Simulation summary

With r2SCAN+D3(BJ)-ATM, we obtain for ordered Sr<sub>0.5</sub>Ca<sub>1.5</sub>Ge (010) (space group Pmc2<sub>1</sub>, #26) (9.0-Å-thick slab) a computed band gap of 0.3 eV.

With HSE, we obtain for BaCa<sub>5</sub>As<sub>6</sub> (space group Amm2, #38) a computed band gap of 0.4 eV.

With rVV10, we obtain for an isolated sheet of RhPoBr (space group C2/m, #12) (N = 3 layers) a computed band gap of 0.5 eV.

With HSE, we obtain for Y<sub>2</sub>RhGa<sub>3</sub> (10-10) (space group P6<sub>3</sub>/mmc, #194) (4.7-Å-thick slab) a computed band gap of 0.0 eV.

Calculations on Mg<sub>4</sub>Pt<sub>3</sub> (0001) (space group R-3m, #166) (21.2-Å-thick slab) with GAM yield a computed band gap of 0.0 eV.

Calculations on La<sub>3</sub>P<sub>2</sub> (11-20) (space group R-3m, #166) (6.2-Å-thick slab) with GGA-PBEsol yield a computed band gap of 0.0 eV.

Calculations on CdSnGe<sub>2</sub>O<sub>6</sub> (001) (space group C2/c, #15) (10.5-Å-thick slab) with GGA-PBEsol yield a computed band gap of 1.6 eV.

With r2SCAN+SOC, we obtain for Y5AuTe4(001) (space group #87) (9.1-Å-thick slab) a computed band gap of 0.0 eV.

With r²SCAN, we obtain for Ba<sub>2</sub>Pt<sub>2</sub>Al (11-20) (space group R-3m, #166) (8.7-Å-thick slab) a computed band gap of 0.0 eV.

Calculations on Li3Ca2Sc3 (space group Amm2) with HSE yield a computed band gap of 0.0 eV.

Calculations on the (11-20) surface of MgCd2Zn2Se5 (space group R3m) (4.1 Å film) with GGA-PBEsol yield a computed band gap of 2.2 eV.

With HSE, we obtain for YScGe<sub>2</sub> (space group Pmc2<sub>1</sub>, #26) a computed band gap of 0.0 eV.

Calculations on AlB2-type HfB<sub>2</sub> with HSE yield a computed band gap of 0.0 eV. In experiments on it, the band gap is 0 eV (a metal, no gap).

With MS-PBEl, we obtain for SrMgNiGa (space group R3m) a computed band gap of 0.0 eV.

Calculations on the (010) surface of BaAgBiSe3 (space group P21/m) (8.5 Å film) with HISS yield a computed band gap of 2.3 eV.

With HISS, we obtain for the (010) surface of NbCoB2 (space group Pnma) (4.7 Å film) a computed band gap of 0.0 eV.

Calculations on YbNi<sub>4</sub>As<sub>2</sub> (001) (space group P4<sub>2</sub>/mnm, #136) (7.4-Å-thick slab) with r²SCAN yield a computed band gap of 0.0 eV. As measured, bulk YbNi4As2 (P42/mnm) has a band gap of 0 eV (a metal, no gap).

With GGA-PBEsol, we obtain for the (110) surface of TaFe4Al3 (space group P4/mmm) (6.2 Å film) a computed band gap of 0.0 eV.

Calculations on TiNbO<sub>4</sub> (100) (space group Pmma, #51) (7.8-Å-thick slab) with HSE (remark: doubtful) yield a computed band gap of 0.8 eV.

Calculations on InGa<sub>2</sub>YSc<sub>2</sub>N<sub>6</sub> (space group Amm2, #38) with evGW0@r2SCAN yield a computed band gap of 0.7 eV.

With LDA, we obtain for the (110) surface of Nb2MoZn (space group P4/mmm) (11.5 Å film) a computed band gap of 0.0 eV.

With TPSS, we obtain for LaHI<sub>2</sub> (space group Cmcm, #63) a computed band gap of 3.1 eV.

With HSE06+D3(BJ), we obtain for an isolated sheet of VCl<sub>3</sub> (space group C2/m, #12) (N = 2 layers) (remark: doubtful) a computed band gap of 2.6 eV. When VCl3 (R-3) is measured, the band gap is 2.08 eV (film, 1 layer, 4.3 K, scanning tunnelling spectroscopy).

With HISS, we obtain for the (0001) surface of Ta5W2 (space group R-3m) (19.5 Å film) a computed band gap of 0.0 eV.